{"formula": "chalcopyrite LiInTe2", "sg": "I-42d", "xc": "PET-OMat-S (machine-learned potential)", "volume [Å3/atom]": 34.1}
{"formula": "TiTaVRh", "sg": "F4̄3m, cubic", "xc": "DFT-PBEsol", "bulk elastic modulus [GPa]": 210}
{"formula": "RbICl", "sg": "P-1", "xc": "MACE-MPA-0 (machine-learned potential)", "volume [Å3/atom]": 44.2}
{"formula": "filled β-cristobalite-type CsTaN2", "sg": "Fd-3m", "xc": "DFT-PBEsol", "formation energy [eV atom⁻¹]": -0.97}
{"formula": "stannite Cu₂CdSnS₄", "sg": "I4̄2m, tetragonal", "xc": "DFT-HSE06", "volume [Å3/atom]": 21.5}
{"formula": "ZnYAl4", "sg": "P-3m1", "xc": "DFT-r2SCAN", "ρ_calc [g/cm3]": 3.888, "mean distance to the closest neighbouring atom [Å]": 2.771, "cell length a [Å]": 5.551, "unit-cell parameter c [Å]": 8.394, "⟨d⟩ from the Zn site to its 16 NNs [Å]": 3.173}
{"formula": "Tl₂Na₂TiTe₄", "sg": "C222, orthorhombic", "xc": "PET-MAD-S 1.6 (machine-learned potential)", "formation energy [eV atom⁻¹]": -0.73}
{"formula": "V₆Ga₂C", "sg": "Immm, orthorhombic", "xc": "DFT-r2SCAN", "N(E) within ~0.2 eV of EF [states/eV per atom]": 0.620}
{"formula": "Sc₈In₂AlGa", "sg": "Imm2, orthorhombic", "xc": "optB86b-vdW", "remark": "doubtful: it includes the strain energy of another functional's geometry", "Sc₄InAl–Sc₄InGa mixing energy (P6̄m2 endmembers as reference) [meV atom⁻¹]": -2.026}
{"formula": "Sc₃InAl₂N₆", "sg": "P3m1, trigonal", "xc": "DFT-r2SCAN", "cell length a [Å]": 3.101, "unit-cell parameter c [Å]": 15.21, "ρ_calc [g/cm3]": 5.082, "mean distance to the closest neighbouring atom [Å]": 2.175}
{"formula": "Lu₂Ga₂SiGe₃O₁₄", "sg": "C2/m, monoclinic", "xc": "r2SCAN+D3(BJ)", "formation energy [eV atom⁻¹]": -2.48}
{"formula": "18R-ZnS", "sg": "R3m", "xc": "SevenNet-0 (machine-learned potential)", "volume [Å3/atom]": 20.3, "measured": "ZnS (16-layer polytype, P63mc): volume = 19.78 Å³/atom (diffraction)"}
{"formula": "YBS₃", "sg": "C2/m, monoclinic", "case": "+2.25% biaxial strain in the (001) plane, other dimensions held", "xc": "DFT-HSE06", "calculated bandgap energy [eV]": 2.39}
{"formula": "Ba₂TeO", "sg": "P4/mmm, tetragonal", "xc": "DFT (LDA)", "calculated bandgap energy [eV]": 1.06, "measured": "Ba2TeO (P4/nmm): band gap = 2.93 eV (single crystal, optical absorption edge)"}
{"formula": "Sn5Ge2Si3", "sg": "R3m", "case": "at 3 GPa", "xc": "PET-MAD-S 1.6 (machine-learned potential)", "volume [Å3/atom]": 26.6}
{"formula": "Nb₃VC₂N₂", "sg": "R3̄m, rhombohedral", "xc": "DFT-HSE06", "calculated bandgap energy [eV]": 0.00}
{"formula": "LaScSe₃", "sg": "Pnma, orthorhombic", "xc": "mBEEF", "volume [Å3/atom]": 26.3}
{"formula": "α-quartz GeO₂", "xc": "PET-OMAD-S (machine-learned potential)", "volume [Å3/atom]": 13.6, "measured": "volume = 13.54 Å³/atom (298 K, diffraction)"}
{"formula": "SiGeSe4O12", "sg": "P-1", "xc": "DFT-r2SCAN", "ε(0)": 7.2}
{"formula": "rock-salt CdO", "case": "+1.6% biaxial strain in the (001) plane", "xc": "LAK", "volume [Å3/atom]": 14.0, "measured": "unstrained CdO (Fm-3m): volume = 12.94 Å³/atom (diffraction)"}
{"formula": "CsRbAu₂O₄", "sg": "Amm2, orthorhombic", "xc": "r2SCAN+D3(BJ)-ATM", "formation energy [eV atom⁻¹]": -0.90}
{"formula": "SnGeSi", "sg": "P3m1, trigonal", "case": "-2% biaxial strain in the (0001) plane", "xc": "DFT-PBEsol", "calculated bandgap energy [eV]": 0.00}
{"formula": "GaB3Sb3As", "sg": "Pmm2", "xc": "PET-MAD-S 1.6 (machine-learned potential)", "volume [Å3/atom]": 19.1}
{"formula": "Mg₂Be₃STe₄", "sg": "R3m, rhombohedral", "xc": "DFT-r2SCAN", "lowest zone-center optical phonon frequency (negative if imaginary) [cm⁻¹]": 28.21}
{"formula": "Ag₃AlGa₂S₆", "sg": "P31m, trigonal", "xc": "DFT-HSE06", "volume [Å3/atom]": 18.8}
{"formula": "Mg2Si2P3Sb", "sg": "C2", "xc": "mTASK", "CBM effective mass [mₑ]": 0.33}
{"formula": "ScHf₃O₂S₂", "sg": "P3m1, trigonal", "xc": "SevenNet-0 (machine-learned potential)", "remark": "doubtful: it relaxed to a cell whose proportions differ from the given one's by over 8%", "formation energy [eV atom⁻¹]": -1.94}
{"formula": "ordered Hf₁.₅Zr₀.₅Rh", "sg": "P4/mmm, tetragonal", "xc": "DFT-PBEsol", "remark": "without LO-TO splitting", "ω_max(Γ) [cm⁻¹]": 192}
{"formula": "kotulskite (PdTe)", "sg": "P6₃/mmc, hexagonal", "case": "-0.75% uniaxial strain along [0001]", "xc": "DFT-PBEsol", "remark": "without LO-TO splitting", "ω_max(Γ) [cm⁻¹]": 194}
{"formula": "Cs₂TiF₄Cl₂", "sg": "C2/m, monoclinic", "case": "at 3 GPa", "xc": "DFT-PBEsol", "cell length a [Å]": 10.46, "b lattice parameter [Å]": 6.692, "unit-cell parameter c [Å]": 6.693, "ρ_calc [g/cm3]": 4.258, "mean distance to the closest neighbouring atom [Å]": 2.251, "shortest Ti–neighbor distance in the first coordination shell [Å]": 1.858}
{"formula": "YInO3", "sg": "Pnma", "case": "+0.8% biaxial strain in the (010) plane", "xc": "optB88-vdW", "calculated minimum vertical band gap [eV]": 2.818}
{"formula": "MgYSc₂O", "sg": "P4/mmm, tetragonal", "xc": "MACE-MPA-0 (machine-learned potential)", "Voigt–Reuss–Hill shear modulus [GPa]": 46.08, "VRH-averaged elastic modulus E [GPa]": 117.1, "elastic stiffness constant C11 [GPa]": 116.5, "elastic stiffness constant C12 [GPa]": 77.73, "elastic stiffness constant C13 [GPa]": 58.57, "elastic stiffness constant C33 [GPa]": 141.6}